Simulation summary

Task: estimate the revPBE result for α-MnSO4 (remark: in its own antiferromagnetic order).
Answer: total magnetic moment per atom 0.00 Bohr magnetons per atom

Q: What does vdW-DF2 give for K2B4O7 (#2)?
A: The cell volume per atom is 12.4 Å^3/atom.
When it is measured, the volume is 11.92 Å³/atom (diffraction).

Task: estimate the PBE0 result for B2 ZrIr.
Answer: m_spin(Ir) 0.41 μB

Q: What does rVV10 give for gamma-Ge3N4?
A: The cell volume per atom is 10.5 Å^3/atom.

Q: What does r²SCAN+D3 give for GdRh2Si2 (#139)?
A: The unit-cell edge length a is 4.029 Å and the unit-cell parameter c is 9.963 Å.
Measurements on it find a = 4.042, c = 9.986 Å (ThCr2Si2-type tetragonal, powder X-ray diffraction).

Task: estimate the HSE06 result for BaCuSF (#129).
Answer: unit-cell edge length a 4.115 Å and unit-cell parameter c 9.066 Å
Experiment gives BaCuSF (P4/nmm) a = 4.123, c = 9.033 Å.

Q: What does BLYP give for triclinic Ag2Mo2O7 (remark: it relaxed far from the starting structure)?
A: The unit-cell edge length a is 6.152 Å, the length of lattice vector b is 8.248 Å, the unit-cell parameter c is 7.798 Å, the angle between the b and c axes is 115.42 degrees, the crystallographic angle β is 91.13 degrees and the γ is 101.52 degrees.
In the lab, it shows a = 6.091, b = 7.459, c = 7.667 Å (single crystal, 150 K, single-crystal XRD, on the paper's own axes).

Task: estimate the LAK result for CsNO3 (P31).
Answer: calculated min. direct gap 4.07 eV

Task: estimate the BLYP result for LiGdF4 (I41/a).
Answer: incompressibility 72 GPa
Experiment gives LiGdF4 (I41/a) a bulk modulus of 76 GPa (Birch-Murnaghan fit).

Task: estimate the r²SCAN+D3 result for theta-Fe4Al13 (C2/m) (remark: in its own antiferromagnetic order).
Answer: total magnetic moment per atom 0.00 Bohr magnetons per atom

Q: What does HSEsol give for powellite (CaMoO4)?
A: The incompressibility is 86 GPa.
As measured, it has a bulk modulus of 82 GPa (high-pressure X-ray diffraction).

Q: What does r²SCAN0 give for δ-TaN?
A: The cell volume per atom is 10.4 Å^3/atom.
Measurements on TaN (P6/mmm) find a volume of 11.28 Å³/atom (diffraction).

Q: What does PBE0 give for K2EuGeSe5 (#14)?
A: The m_spin(Eu) is 6.93 μB.

Q: What does RPA give for rock-salt MgS (Fm-3m) (on the r2SCAN structure)?
A: The incompressibility is 83 GPa.
Experiment gives MgS (Fm-3m) a bulk modulus of 78.9 GPa.

Task: estimate the PBE0 result for tetragonal Mn2B.
Answer: cell volume per atom 11.3 Å^3/atom
Experimentally, Mn2B (I4/mcm) has a volume of 9.29 Å³/atom (diffraction).

Q: What does PBE0 give for ScSI (#59)?
A: The unit-cell edge length a is 3.914 Å, the length of lattice vector b is 5.075 Å and the unit-cell parameter c is 9.949 Å.